DFT results

Formula, Space group, Method, Remark, Result, expt.
Co2PtCl6, "P-3m1, #164", r2SCAN+U, the magnetic order is undecided, largest atom-resolved magnetic moment 2.68 μB; magnetic polarization J 0.23 T; min(E_non-FM) − E_FM -1 meV per magnetic atom, -
Ag3FeSc3RhO9, "P3m1, #156", r2SCAN+U, the magnetic order is undecided, largest atom-resolved magnetic moment 3.80 μB; magnetic polarization J 0.09 T, -
Sr2InOsO6, "P21/c, #14", r²SCAN, -, largest atom-resolved magnetic moment 1.38 μB; magnetic polarization J 0.00 T; min(E_non-FM) − E_FM -16 meV per magnetic atom, "ordered moment 1.77 μB (for Os, by neutron diffraction)"
Eu3(PO4)2, P-3m1, r2SCAN+rVV10, -, largest atom-resolved magnetic moment 6.82 μB; magnetic polarization J 1.41 T; min(E_non-FM) − E_FM 3 meV per magnetic atom, -
Li5Mn3P4, "Pban, #50", r²SCAN, -, largest atom-resolved magnetic moment 3.75 μB; magnetic polarization J 0.00 T; abs((N_↑ − N_↓)/(N_↑ + N_↓)) at E_F 0.0 %; min(E_non-FM) − E_FM -249 meV per magnetic atom, -
Cs2TlCuF6, "Fm-3m, #225", PBE, -, largest atom-resolved magnetic moment 0.94 μB; magnetic polarization J 0.00 T; min(E_non-FM) − E_FM -84 meV per magnetic atom, -
skutterudite CaFe4P12, -, r²SCAN, -, largest atom-resolved magnetic moment 0.42 μB; magnetic polarization J 0.08 T; abs((N_↑ − N_↓)/(N_↑ + N_↓)) at E_F 83 %; min(E_non-FM) − E_FM 5 meV per magnetic atom, -
NiWO4, "P2/c, #13", r2SCAN+U, -, largest atom-resolved magnetic moment 1.70 μB; magnetic polarization J 0.00 T; min(E_non-FM) − E_FM -8 meV per magnetic atom, "ordered moment 2.25 μB (for Ni, by neutron diffraction, on a single crystal)"
VO, "Amm2, #38", r2SCAN+U+rVV10, -, largest atom-resolved magnetic moment 2.12 μB; magnetic polarization J 0.00 T; min(E_non-FM) − E_FM -443 meV per magnetic atom, -
HfWO4, "P21/c, #14", r²SCAN, -, largest atom-resolved magnetic moment 0.90 μB; magnetic polarization J 0.00 T; abs((N_↑ − N_↓)/(N_↑ + N_↓)) at E_F 0.0 %; min(E_non-FM) − E_FM -9 meV per magnetic atom, -
NpGa2, "P4332, #212", r²SCAN, -, largest atom-resolved magnetic moment 3.84 μB; magnetic polarization J 0.00 T; abs((N_↑ − N_↓)/(N_↑ + N_↓)) at E_F 0.0 %; min(E_non-FM) − E_FM -23 meV per magnetic atom, "NpGa2 (P6/mmm): ordered moment 2.39 μB (for Np, Mössbauer spectroscopy and magnetization)"
C15 TaCo2, "Fd-3m, #227", PBE, -, largest atom-resolved magnetic moment 0.37 μB; magnetic polarization J 0.21 T; abs((N_↑ − N_↓)/(N_↑ + N_↓)) at E_F 31 %; min(E_non-FM) − E_FM 5 meV per magnetic atom, -
HfMn6Sn5Sb, "P-6m2, #187", r²SCAN, -, largest atom-resolved magnetic moment 3.47 μB; magnetic polarization J 0.00 T; abs((N_↑ − N_↓)/(N_↑ + N_↓)) at E_F 0.0 %; min(E_non-FM) − E_FM -26.3 meV per magnetic atom, -
CsCoO3, "P63/mmc, #194", r2SCAN+U, the magnetic order is undecided, largest atom-resolved magnetic moment 1.07 μB; magnetic polarization J 0.28 T; abs((N_↑ − N_↓)/(N_↑ + N_↓)) at E_F 100 %; min(E_non-FM) − E_FM 1 meV per magnetic atom, -
ThCo2Al2, "I4/mmm, #139", r²SCAN, -, largest atom-resolved magnetic moment 1.06 μB; magnetic polarization J 0.00 T; abs((N_↑ − N_↓)/(N_↑ + N_↓)) at E_F 0.0 %; min(E_non-FM) − E_FM -42.3 meV per magnetic atom, -
NiPd2Cu, "R-3m, #166", r²SCAN, -, largest atom-resolved magnetic moment 1.07 μB; magnetic polarization J 0.29 T; abs((N_↑ − N_↓)/(N_↑ + N_↓)) at E_F 61 %; min(E_non-FM) − E_FM 18 meV per magnetic atom, -